{"compound": "hexagonal WMo2Se6", "space_group": "P-6m2, hexagonal", "method": "r2SCAN+rVV10", "lattice parameter a [Å]": 3.307, "cell parameter along the c axis [Å]": 20.29, "calculated density [g cm⁻³]": 7.344, "average distance from each atom to its closest neighbor [Å]": 2.531}
{"compound": "monoclinic PdNiSn2", "space_group": "P2_1/m, monoclinic", "system": "at 6 GPa", "method": "r2SCAN", "lattice parameter a [Å]": 5.881, "lattice constant b [Å]": 3.820, "cell parameter along the c axis [Å]": 6.143, "calculated density [g cm⁻³]": 9.686, "average distance from each atom to its closest neighbor [Å]": 2.547, "average distance from the Sn site to the atoms in its nearest-neighbour shell [Å]": 2.698}
{"compound": "orthorhombic In7GaP2As6", "space_group": "Pmm2, orthorhombic", "system": "+2% biaxial strain in the (001) plane", "method": "r2SCAN", "lattice parameter a [Å]": 4.329, "lattice constant b [Å]": 8.661, "cell parameter along the c axis [Å]": 11.74, "calculated density [g cm⁻³]": 5.222, "average distance from each atom to its closest neighbor [Å]": 2.575, "distance from arsenic to the closest atom in its first coordination shell [Å]": 2.494}
{"compound": "cubic CaSnS3", "space_group": "Pm-3m, cubic", "system": "at 12 GPa", "method": "r2SCAN", "lattice parameter a [Å]": 4.745, "calculated density [g cm⁻³]": 3.962, "average distance from each atom to its closest neighbor [Å]": 2.569, "average Ca-site bond length (12 nearest neighbors) [Å]": 3.355}
{"compound": "stannite copper zinc silicon sulfide", "space_group": "I-42m, tetragonal", "observed": "Cu2ZnSiS4 (α, orthorhombic): density 3.964 g/cm³ (X-ray density)", "method": "r2SCAN", "lattice parameter a [Å]": 5.223, "cell parameter along the c axis [Å]": 10.49, "calculated density [g cm⁻³]": 4.050, "average distance from each atom to its closest neighbor [Å]": 2.208, "distance from zinc to the closest atom in its first coordination shell [Å]": 2.354, "maximum first-shell Zn–neighbour separation r_max [Å]": 2.354}
{"compound": "tetragonal WFeNi6", "space_group": "P4/mmm, tetragonal", "method": "PBEsol", "lattice parameter a [Å]": 3.550, "cell parameter along the c axis [Å]": 7.054, "calculated density [g cm⁻³]": 11.06, "average distance from each atom to its closest neighbor [Å]": 2.493, "distance from nickel to the closest atom in its first coordination shell [Å]": 2.487, "maximum first-shell Ni–neighbour separation r_max [Å]": 2.517}
{"compound": "monoclinic Si3C2Ge", "space_group": "Cm, monoclinic", "method": "PBEsol", "lattice parameter a [Å]": 17.38, "lattice constant b [Å]": 3.233, "cell parameter along the c axis [Å]": 5.910, "calculated density [g cm⁻³]": 3.808, "average distance from each atom to its closest neighbor [Å]": 1.971, "interaxial angle β in the conventional cell [°]": 108.2}
{"compound": "tetragonal Rh5Pt4", "space_group": "I4/mmm, tetragonal", "system": "-0.75% uniaxial strain along [110]", "method": "r2SCAN", "lattice parameter a [Å]": 8.189, "cell parameter along the c axis [Å]": 3.873, "calculated density [g cm⁻³]": 16.56, "average distance from each atom to its closest neighbor [Å]": 2.697, "distance from rhodium to the closest atom in its first coordination shell [Å]": 2.659, "maximum first-shell Rh–neighbour separation r_max [Å]": 2.765}
{"compound": "CuCdGe2As4", "space_group": "I-4", "system": "+2.4% biaxial strain in the (001) plane", "method": "r2SCAN", "lattice parameter a [Å]": 5.901, "cell parameter along the c axis [Å]": 10.84, "calculated density [g cm⁻³]": 5.463, "average distance from each atom to its closest neighbor [Å]": 2.445, "distance from germanium to the closest atom in its first coordination shell [Å]": 2.454, "maximum first-shell Ge–neighbour separation r_max [Å]": 2.475}
{"compound": "rhombohedral Sr4N2HBr", "space_group": "R-3m, rhombohedral", "method": "r2SCAN", "lattice parameter a [Å]": 3.879, "cell parameter along the c axis [Å]": 40.93, "calculated density [g cm⁻³]": 4.292, "average distance from each atom to its closest neighbor [Å]": 2.723}
{"compound": "tetragonal Hf2Ge", "space_group": "I4/mcm, tetragonal", "system": "+3% uniaxial strain along [110]", "observed": "unstrained Hf2Ge (I4/mcm): a = 6.595 Å (polycrystal, powder X-ray diffraction)", "method": "r2SCAN", "lattice parameter a [Å]": 6.672, "cell parameter along the c axis [Å]": 5.259, "calculated density [g cm⁻³]": 12.20, "average distance from each atom to its closest neighbor [Å]": 2.773, "distance from germanium to the closest atom in its first coordination shell [Å]": 2.630, "maximum first-shell Ge–neighbour separation r_max [Å]": 2.870}
{"compound": "ZrW2MoC4", "space_group": "C2/m", "method": "r2SCAN", "lattice parameter a [Å]": 10.39, "lattice constant b [Å]": 3.115, "cell parameter along the c axis [Å]": 5.520, "calculated density [g cm⁻³]": 11.35, "average distance from each atom to its closest neighbor [Å]": 2.151, "interaxial angle β in the conventional cell [°]": 99.36}
{"compound": "monoclinic HfTi2N3", "space_group": "C2/m, monoclinic", "system": "+0.5% biaxial strain in the (010) plane", "method": "r2SCAN", "lattice parameter a [Å]": 9.763, "lattice constant b [Å]": 4.339, "cell parameter along the c axis [Å]": 6.191, "calculated density [g cm⁻³]": 8.432, "average distance from each atom to its closest neighbor [Å]": 2.124, "distance from titanium to the closest atom in its first coordination shell [Å]": 2.077}
{"compound": "Pb3Sn2CdTe6", "space_group": "C2/m", "method": "HSE06", "lattice parameter a [Å]": 19.69, "lattice constant b [Å]": 4.520, "cell parameter along the c axis [Å]": 9.042, "calculated density [g cm⁻³]": 7.378, "average distance from each atom to its closest neighbor [Å]": 3.141, "interaxial angle β in the conventional cell [°]": 103.7}
{"compound": "TiS2", "system": "sheet", "method": "r2SCAN", "lattice parameter a [Å]": 3.424, "average distance from each atom to its closest neighbor [Å]": 2.424, "vertical height h between the lowest and highest atoms [Å]": 2.806, "distance from sulfur to the closest atom in its first coordination shell [Å]": 2.424, "maximum first-shell S–neighbour separation r_max [Å]": 2.424}
{"compound": "orthorhombic Sr4Pd8Bi3Sb", "space_group": "Fmm2, orthorhombic", "system": "+3% biaxial strain in the (010) plane", "method": "r2SCAN", "lattice parameter a [Å]": 9.811, "lattice constant b [Å]": 13.95, "cell parameter along the c axis [Å]": 11.76, "calculated density [g cm⁻³]": 8.050, "average distance from each atom to its closest neighbor [Å]": 2.825, "distance from antimony to the closest atom in its first coordination shell [Å]": 2.672}
{"compound": "Hf2TiSSe5", "space_group": "P3m1", "system": "+1.5% biaxial strain in the (0001) plane", "method": "HSE06+D3", "lattice parameter a [Å]": 3.714, "cell parameter along the c axis [Å]": 18.57, "calculated density [g cm⁻³]": 6.228, "average distance from each atom to its closest neighbor [Å]": 2.607, "distance from selenium to the closest atom in its first coordination shell [Å]": 2.582, "maximum first-shell Se–neighbour separation r_max [Å]": 2.667}
{"compound": "rhombohedral Re3SnS4Te4", "space_group": "R3m, rhombohedral", "method": "r2SCAN", "lattice parameter a [Å]": 7.079, "cell parameter along the c axis [Å]": 20.70, "calculated density [g cm⁻³]": 7.297, "average distance from each atom to its closest neighbor [Å]": 2.512}
{"compound": "rhombohedral TcCuF6", "space_group": "R-3, rhombohedral", "system": "-0.75% biaxial strain in the (0001) plane", "method": "r2SCAN", "lattice parameter a [Å]": 4.881, "cell parameter along the c axis [Å]": 13.99, "calculated density [g cm⁻³]": 4.753, "average distance from each atom to its closest neighbor [Å]": 1.929, "distance from fluorine to the closest atom in its first coordination shell [Å]": 1.913, "maximum first-shell F–neighbour separation r_max [Å]": 2.041}
{"compound": "orthorhombic La4Bi3Te", "space_group": "Fmmm, orthorhombic", "method": "r2SCAN", "lattice parameter a [Å]": 9.357, "lattice constant b [Å]": 9.363, "cell parameter along the c axis [Å]": 13.24, "calculated density [g cm⁻³]": 7.505, "average distance from each atom to its closest neighbor [Å]": 3.301}
{"compound": "hexagonal Mg2NiAl", "space_group": "P6_3/mmc, hexagonal", "system": "-1.5% uniaxial strain along [1-100]", "method": "r2SCAN", "lattice parameter a [Å]": 4.203, "cell parameter along the c axis [Å]": 8.552, "calculated density [g cm⁻³]": 3.373, "average distance from each atom to its closest neighbor [Å]": 2.606, "distance from nickel to the closest atom in its first coordination shell [Å]": 2.415, "maximum first-shell Ni–neighbour separation r_max [Å]": 2.452}
{"compound": "cubic PtAg3", "space_group": "Pm-3m, cubic", "system": "at 4 GPa", "method": "r2SCAN", "lattice parameter a [Å]": 4.019, "calculated density [g cm⁻³]": 13.27, "average distance from each atom to its closest neighbor [Å]": 2.842, "distance from platinum to the closest atom in its first coordination shell [Å]": 2.842, "maximum first-shell Pt–neighbour separation r_max [Å]": 2.842, "volumetric change [%]": -2.663}
{"compound": "Sr3TiAl2O9", "space_group": "P-3m1", "system": "+3% uniaxial strain along [0001]", "method": "r2SCAN", "lattice parameter a [Å]": 5.386, "cell parameter along the c axis [Å]": 6.851, "calculated density [g cm⁻³]": 4.908, "average distance from each atom to its closest neighbor [Å]": 2.072, "distance from strontium to the closest atom in its first coordination shell [Å]": 2.693, "maximum first-shell Sr–neighbour separation r_max [Å]": 2.790}
{"compound": "tetragonal Pd3NiCu2", "space_group": "P4/mmm, tetragonal", "method": "PBEsol", "lattice parameter a [Å]": 2.926, "cell parameter along the c axis [Å]": 9.029, "calculated density [g cm⁻³]": 10.85, "average distance from each atom to its closest neighbor [Å]": 2.553}
{"compound": "tetragonal Tl4Se5Te", "space_group": "I4/m, tetragonal", "system": "at 2 GPa", "method": "r2SCAN", "lattice parameter a [Å]": 9.551, "cell parameter along the c axis [Å]": 5.885, "calculated density [g cm⁻³]": 8.289, "average distance from each atom to its closest neighbor [Å]": 2.894, "distance from thallium to the closest atom in its first coordination shell [Å]": 2.953, "maximum first-shell Tl–neighbour separation r_max [Å]": 3.105}
{"compound": "tetragonal Ta4Re", "space_group": "I4/m, tetragonal", "method": "r2SCAN", "lattice parameter a [Å]": 7.360, "cell parameter along the c axis [Å]": 3.194, "calculated density [g cm⁻³]": 17.47, "average distance from each atom to its closest neighbor [Å]": 2.763}
{"compound": "hexagonal Ti3C2As", "space_group": "P6_3/mmc, hexagonal", "method": "r2SCAN", "lattice parameter a [Å]": 3.159, "cell parameter along the c axis [Å]": 16.91, "calculated density [g cm⁻³]": 5.509, "average distance from each atom to its closest neighbor [Å]": 2.219, "distance from titanium to the closest atom in its first coordination shell [Å]": 2.118, "maximum first-shell Ti–neighbour separation r_max [Å]": 2.222}
{"compound": "Nb3W4Mo", "space_group": "P4/mmm", "system": "-2% uniaxial strain along [110]", "method": "r2SCAN", "lattice parameter a [Å]": 3.195, "cell parameter along the c axis [Å]": 12.93, "calculated density [g cm⁻³]": 13.97, "average distance from each atom to its closest neighbor [Å]": 2.739, "distance from molybdenum to the closest atom in its first coordination shell [Å]": 2.717, "maximum first-shell Mo–neighbour separation r_max [Å]": 2.773}
{"compound": "WHfS2Te2", "space_group": "P-3m1", "system": "-0.5% biaxial strain in the (0001) plane", "method": "r2SCAN+D3(BJ)", "lattice parameter a [Å]": 3.299, "cell parameter along the c axis [Å]": 28.09, "calculated density [g cm⁻³]": 8.554, "average distance from each atom to its closest neighbor [Å]": 2.667, "distance from hafnium to the closest atom in its first coordination shell [Å]": 2.898, "maximum first-shell Hf–neighbour separation r_max [Å]": 2.898}
{"compound": "orthorhombic La2Pd2Ag", "space_group": "Cmmm, orthorhombic", "system": "-1% biaxial strain in the (001) plane", "method": "r2SCAN", "lattice parameter a [Å]": 4.165, "lattice constant b [Å]": 14.82, "cell parameter along the c axis [Å]": 3.935, "calculated density [g cm⁻³]": 8.182, "average distance from each atom to its closest neighbor [Å]": 2.863, "distance from lanthanum to the closest atom in its first coordination shell [Å]": 2.988}
{"compound": "rhombohedral Cu4In2Sn", "space_group": "R-3m, rhombohedral", "method": "r2SCAN", "lattice parameter a [Å]": 3.258, "cell parameter along the c axis [Å]": 40.06, "calculated density [g cm⁻³]": 8.149, "average distance from each atom to its closest neighbor [Å]": 2.635, "distance from copper to the closest atom in its first coordination shell [Å]": 2.407, "maximum first-shell Cu–neighbour separation r_max [Å]": 2.739}
{"compound": "rhombohedral Cr3MnSe8", "space_group": "R-3m, rhombohedral", "method": "rev-vdW-DF2", "lattice parameter a [Å]": 6.923, "cell parameter along the c axis [Å]": 17.80, "calculated density [g cm⁻³]": 5.682, "average distance from each atom to its closest neighbor [Å]": 2.471, "distance from selenium to the closest atom in its first coordination shell [Å]": 2.467, "maximum first-shell Se–neighbour separation r_max [Å]": 2.482}